Calculated properties

HSE06 predicts that cadmium diarsenide (I4_122) (biaxially strained by +1% in the (110) plane) has a unit cell dimension a of 8.077 angstrom, a c lattice constant of 4.748 angstrom, a theoretical density of 5.624 g/cm^3, an avg. NN distance rNN of 2.536 angstrom, a smallest first-neighbour distance of cadmium of 2.734 angstrom and a maximum first-shell bond length around cadmium of 2.748 angstrom. When unstrained CdAs2 (tetragonal, I4122) is measured, a = 7.95, c = 4.68 Å and the density is 5.8 g/cm³.
PET-OMat-S (machine-learned potential) predicts that LaOs2Zn2C (P4/mmm) has an elastic stiffness c44 of 74.38 GPa, a VRH Poisson's ratio of 0.260, a polycrystalline longitudinal elastic wave velocity vl of 4.975 km/s, a transverse sound velocity vt of the polycrystalline aggregate of 2.832 km/s and an elastic Debye temperature θD of 370.1 K.
PET-MAD-S 1.6 (machine-learned potential) predicts that BaLa2O4 (Cmcm) has a cell volume per atom of 18.3 Å³ per atom.
PBEsol gives TaNiSi2 (Cmcm) (remark: doubtful: it relaxed to a cell whose proportions differ from the given one's by over 8%) a bulk modulus K of 186 GPa.
optB88-vdW predicts that BaPbRhGe2 (I4mm) has an E_form of -0.52 eV atom⁻¹.
HSE06 gives TiPt2S3Se3 (Cm) (remark: doubtful: it includes the strain energy of another functional's geometry) an E_form of -0.71 eV atom⁻¹.
r2SCAN predicts that Ga3PAsSb (P3m1) (+1% uniaxial strain along [0001]) has a cell volume per atom of 24.0 Å³ per atom.
PBEsol gives Nb8Re (I4/mmm) (at 8 GPa) a theoretical band-gap energy of 0.00 eV.
MACE-MPA-0 (machine-learned potential) predicts that WGaP (C2) (remark: without LO-TO splitting) has an ω_max(Γ) of 316 cm⁻¹.
r2SCAN+D3(BJ) predicts that C14H16Cu2N8S4 (P-1) (at 1 GPa) has a unit cell dimension a of 7.024 angstrom, a lattice constant b of 8.219 angstrom, a c lattice constant of 8.657 angstrom, a theoretical density of 2.058 g/cm^3, an avg. NN distance rNN of 1.224 angstrom and a smallest first-neighbour distance of carbon of 1.079 angstrom. Experiment gives C14H16Cu2N8S4 (P-1) a = 7.668, b = 8.251, c = 8.861 Å (100 K, X-ray diffraction, on the paper's own axes).
LDA gives ordered Cd0.4Hg0.6S0.4Te0.6 (Imm2) (remark: doubtful: it includes the strain energy of another functional's geometry) an E_form of -0.23 eV atom⁻¹.
SCAN predicts that Co4NiCu (P3m1) has a D(E) averaged from about 0.2 eV below to about 0.2 eV above EF of 0.725 states/eV per atom, a spin polarization near EF of -62.64 % and a largest single-site spin moment (m_max) of 1.885 Bohr magnetons.
vdW-DF-C09 gives ScWMo4 (C2/m) a D(E) averaged from about 0.2 eV below to about 0.2 eV above EF of 0.666 states/eV per atom.
PBEsol predicts that Mn2Ga3 (P-3m1) (biaxially strained by -3.6% in the (0001) plane) has a magnetization M of 0.62 μB/atom.
r2SCAN gives TaTiMn4B2 (Amm2) (ε = +2.4% along [100], all other strain components zero) (remark: doubtful) a theoretical band-gap energy of 0.00 eV.
SevenNet-l3i5 (machine-learned potential) predicts that TaCoCu2 (Pmmn) (remark: without LO-TO splitting) has an ω_max(Γ) of 220 cm⁻¹.
r2SCAN gives NaLiCoS2 (Cm) a theoretical density of 2.881 g/cm^3, an avg. NN distance rNN of 2.414 angstrom, a unit cell dimension a of 6.758 angstrom, a lattice constant b of 3.911 angstrom, a c lattice constant of 6.673 angstrom and a conventional unit cell angle β of 90.07 degrees.
AM05 predicts that BiNi8CuSn2 (P3m1) (remark: doubtful: it includes the strain energy of another functional's geometry) has an E_form of -0.05 eV atom⁻¹.
revTPSS predicts that a two-dimensional crystal of ordered W0.5Mo0.5S1.5Se0.5 (uniaxial strain of -2% in the sheet plane, transverse to the shortest primitive vector) has a theoretical band-gap energy of 1.74 eV.
LDA predicts that Al6N2P3As (P3m1) has a power reflection coefficient at 589 nm of 27.20 %, a refractive index at a wavelength of 589 nm of 3.174, a k (589 nm) of 0.129, a refractive index at a wavelength of 193 nm of 1.780 and a k (193 nm) of 2.553.
r2SCAN gives AuS2Cl (C222_1) (+1% axial strain in the [100] direction) an effective mass of electrons of 0.58 m₀.
MS-B86bl predicts that UFeAs2 (P4/nmm) (+2% axial strain in the [100] direction) has a theoretical band-gap energy of 0.00 eV.
MS-PBEl predicts that MgCdZn4Se6 (P3m1) (ε = -2.25% along [1-100], all other strain components zero) has an effective mass of electrons of 0.13 m₀.
PBEsol gives Ag8In (I4/mmm) a lowest optical-branch frequency at the BZ center (negative for an imaginary mode) of 86.31 cm⁻¹.